Computed values

| crystal | space group | case | functional | remark | result | observed |
|---|---|---|---|---|---|---|
| InAl3N2As2 | P3m1 | - | DFT (r2SCAN) | without LO-TO splitting | highest phonon wavenumber at q = 0 (without LO–TO splitting) 703 cm^-1 | - |
| MgCdZn4Se2Te4 | #21 | - | DFT (PBEsol) | - | harmonic mean of the directional hole effective masses 0.219 m_e; VRH shear modulus G 19.31 GPa; Young's modulus (Voigt–Reuss–Hill average) 51.27 GPa; highest phonon frequency at q = 0 for the cell used in the calculation 287.2 cm^-1; formation energy referenced to the I-4m2 phases of CdZn2SeTe2 and MgZn2SeTe2 -0.511 meV per atom; νH 0.327 | - |
| Sc5Al2N7 | #166 | - | optB86b-vdW | - | calculated energy band gap 0.3 eV | - |
| IrB | P-6m2 | - | DFT (r2SCAN) | without LO-TO splitting | highest phonon wavenumber at q = 0 (without LO–TO splitting) 555 cm^-1 | - |
| VMo3 | #225 | same cell size and shape as NbMo3 | DFT (PBEsol) | - | near-Fermi-level density of states (DOS, window half-width ≈ 0.2 eV) 0.556 states/eV per atom; mean Fermi speed 6.080 10⁵ m/s; Drude plasma energy ħω_p averaged over directions 7.106 eV; orientation-averaged ρλ product 7.556 10⁻¹⁶ Ω m² | - |
| Cs3F2Br | #164 | under biaxial strain of -4.5% in the (10-10) plane | DFT (r2SCAN) | - | lowest optical-branch frequency at the BZ center (negative for an imaginary mode) 44.24 cm^-1; mean electronic dielectric constant ε∞ 2.489; polarization-averaged long-wavelength refractive index 1.578 | - |
| baddeleyite-type NbNO | #14 | - | PET-OMAD-S (machine-learned potential) | without LO-TO splitting | highest phonon wavenumber at q = 0 (without LO–TO splitting) 777 cm^-1 | - |
| CdAl2GeSbAs3 | #8 | - | DFT (PBEsol) | - | harmonic mean of the directional hole effective masses 0.123 m_e; VRH shear modulus G 31.33 GPa; Young's modulus (Voigt–Reuss–Hill average) 80.40 GPa; highest phonon frequency at q = 0 for the cell used in the calculation 340.1 cm^-1; νH 0.283; vL (polycrystal) 4.638 km s⁻¹ | - |
| CuCo2Al3 | #123 | same cell size and shape as AgCo2Al3 | MS2 | - | near-Fermi-level density of states (DOS, window half-width ≈ 0.2 eV) 0.387 states/eV per atom | - |
| YScB4 | P6/mmm | - | PET-OMat-S (machine-learned potential) | - | C44 173.0 GPa; νH 0.100; vL (polycrystal) 9.329 km s⁻¹; polycrystalline transverse sound velocity 6.218 km s⁻¹; θD from elastic constants 909.1 K | - |
| SrZrAs2O8 | #12 | - | PBE0+SOC | - | calculated energy band gap 6.2 eV | - |
| 1T-GeS2 | #164 | - | DFT (LDA) | - | atomic volume 19 Å³/atom | GeS2 (I-42d): volume 22.88 Å³/atom (diffraction) |
| ZrTiZnGa | #119 | - | hybrid DFT (HSE06) | - | lowest optical-branch frequency at the BZ center (negative for an imaginary mode) 158.3 cm^-1 | - |
| Hf2ZrGa3Al6 | Fmmm | +1.6% biaxial strain in the (001) plane | DFT (r2SCAN) | without LO-TO splitting | highest phonon wavenumber at q = 0 (without LO–TO splitting) 317 cm^-1 | - |
| ordered PtSe1.2Te0.8 | #156 | at a pressure of 2 GPa | DFT (r2SCAN) | - | near-Fermi-level density of states (DOS, window half-width ≈ 0.4 eV) 0.299 states/eV per atom | - |
| CaAl2S4 | #66 | - | DFT (r2SCAN) | doubtful | harmonic mean of the directional hole effective masses 0.795 m_e | - |
| TaReMoP3 | #8 | - | PET-MAD-S 1.6 (machine-learned potential) | - | B0 209 GPa | - |
| Y2SnC | #166 | - | LDA (VWN) | - | near-Fermi-level density of states (DOS, window half-width ≈ 0.2 eV) 0.356 states/eV per atom; mean Fermi speed 5.319 10⁵ m/s | - |
| ordered Zr0.5Ti0.5SnC2 | #156 | - | hybrid DFT (HSE06) | doubtful | electron effective mass 0.50 m_e | - |
| CuAg | #187 | same cell size and shape as PdAg | EAM (force field) | - | lowest optical-branch frequency at the BZ center (negative for an imaginary mode) 73.03 cm^-1 | - |
| HRhS2 | #31 | under biaxial strain of +1% in the (010) plane | BEEF-vdW | without LO-TO splitting | highest phonon wavenumber at q = 0 (without LO–TO splitting) 2585 cm^-1 | - |
| La2AuAl7 | #115 | - | hybrid DFT (HSE06) | - | near-Fermi-level density of states (DOS, window half-width ≈ 0.2 eV) 0.219 states/eV per atom | - |
| NbPd2 | Immm | at 4 GPa | DFT (r2SCAN) | - | near-Fermi-level density of states (DOS, window half-width ≈ 0.2 eV) 0.575 states/eV per atom; mean Fermi speed 5.861 10⁵ m/s | - |
| MgTiAg4 | #65 | - | DFT (r2SCAN) | - | unit cell dimension a 4.811 Å; b 8.837 Å; length of lattice vector c 4.830 Å; density 8.145 g/cm³; avg. NN distance rNN 2.809 Å; mean interatomic distance between titanium and its 10 nearest neighbouring atoms 2.842 Å | - |